Calculated properties

According to r2SCAN+rVV10, ordered CsK2As0.5P0.5 (No. 123) has a cell volume per atom of 33.4 Å^3/atom.
According to DFT (r2SCAN), K2BaFeS4 (No. 5) has a cell volume per atom of 28.1 Å^3/atom.
When MnNiSb (F-43m) is measured, the volume is 17.16 Å³/atom (diffraction). According to DFT (r2SCAN), MnNiSb (P63/mmc) has a cell volume per atom of 15.5 Å^3/atom.
According to r2SCAN+U, Li3Cr2O5 (No. 12) has a cell volume per atom of 8.4 Å^3/atom.
According to r2SCAN+D4, (C4H8S2)(C2I2) (No. 12) has a cell volume per atom of 15.3 Å^3/atom.
In experiments on VSi2 (P6422), the volume is 12.82 Å³/atom (diffraction). At the DFT (r2SCAN) level, C40 VSi2 (No. 181) shows a cell volume per atom of 12.5 Å^3/atom.
According to r2SCAN+rVV10, YBr (No. 166) has a cell volume per atom of 30.4 Å^3/atom.
According to DFT (PBE), KCrCl3 (No. 62) has a cell volume per atom of 24.4 Å^3/atom.
At the r2SCAN+D4 level, GaI2Br (P21/c) shows a cell volume per atom of 39.0 Å^3/atom.
At the r2SCANh level, BaO (No. 63) shows a cell volume per atom of 22.0 Å^3/atom.
According to r2SCAN+rVV10, ordered Ba1.5Ca0.5PCl (No. 8) has a cell volume per atom of 32.3 Å^3/atom.
Measurements on LaGaO3 (Pnma) find a volume of 11.78 Å³/atom (diffraction). According to DFT (r2SCAN), LaGaO3 (No. 74) has a cell volume per atom of 11.8 Å^3/atom.
According to r2SCAN+U, Li4FeO5 (No. 2) has a cell volume per atom of 8.3 Å^3/atom.
Experiment gives NaNbO3 (Pbcm) a volume of 11.92 Å³/atom (diffraction). At the DFT (PBE) level, T1-phase NaNbO3 shows a cell volume per atom of 12.1 Å^3/atom.
According to DFT (r2SCAN), Cs2As3 (Fmmm) has a cell volume per atom of 40.5 Å^3/atom.
At the DFT (r2SCAN) level, KGeBr3 (P21/m) shows a cell volume per atom of 34.0 Å^3/atom.
According to DFT (r2SCAN), Sc2Ti5B8O2 (No. 71) has a cell volume per atom of 9.6 Å^3/atom.
At the r2SCAN+U level, RbFeTiO4 (No. 150) shows a cell volume per atom of 18.4 Å^3/atom.
Measurements on AgIrF7 (Pnma) find a volume of 15.35 Å³/atom (diffraction). According to DFT (r2SCAN), AgIrF7 (No. 12) has a cell volume per atom of 17.6 Å^3/atom.
According to r2SCAN+D4, VBr5 (C2/m) has a cell volume per atom of 28.7 Å^3/atom.
According to DFT (r2SCAN), NaEuPO4 (No. 40) has a cell volume per atom of 13.3 Å^3/atom.
According to r2SCAN+rVV10, Th3Ni3Sb4 (No. 220) has a cell volume per atom of 22.0 Å^3/atom.
According to DFT (r2SCAN), LiOsB (No. 43) (non-spin-polarized) has a cell volume per atom of 12.0 Å^3/atom.
According to DFT-LDA, BiHgS2Cl (No. 11) has a cell volume per atom of 24.9 Å^3/atom.